According to GGA-PBE, Al₅C₃N (P6₃mc) has a ΔE_f of -0.33 eV/atom.
At the GGA-PBE level, Ba₃Bi₁₂Pd₂ (I4/mmm) shows a computed electronic band gap of 0.00 eV.
At the r²SCAN+D4 level, NbTaTe₆Zr (P312) shows a volume per atom of 28.8 Å3/atom.
At the r²SCAN level, AcZnPO (P4/nmm) shows a density ρ of 7.25 g/cm^3 and a cohesion energy of 4.87 eV/atom.
At the HSE level, Rb2LiAlH6 (P-3m1) shows a computed electronic band gap of 3.55 eV.
According to r²SCAN, BCrNi (Cmcm) has a ΔE_f of -0.23 eV/atom.
At the r²SCAN level, CaKLaO₆W (F4̄3m) shows a ΔE_f of -2.83 eV/atom.
At the r²SCAN level, MoZn7 (Fm-3m) shows a volume per atom of 14.3 Å3/atom.
According to r²SCAN, BeN₆W₃ (Pm) has a computed minimum direct band gap of 1.78 eV.
According to r²SCAN, rutile tantalum dioxide (P4₂/mnm) has an oxygen p-band centre (occupied states only) of -6.34 eV.
At the r²SCAN level, BBaO₄Y (P6̄m2) shows a volume per atom of 14.3 Å3/atom.
At the HSE level, lithium sodium carbonate (P1) shows a computed electronic band gap of 6.65 eV.
Measurements on CsF6Mo (R-3) find a formation enthalpy of -2117 kJ/mol (298 K, alkaline hypochlorite hydrolysis calorimetry). According to GGA-PBE, CsF₆Mo (C2/m) has a ΔE_f of -2.70 eV/atom.
At the r²SCAN+U level, Fe₂NbO₆Sc (P1) shows a volume per atom of 11.4 Å3/atom.
At the HSE level, BaSrAuBi (F-43m) shows a computed electronic band gap of 0.70 eV.
According to r²SCAN+rVV10, Mg₃PoSe₂ (Cc) has a ΔE_f of -1.19 eV/atom.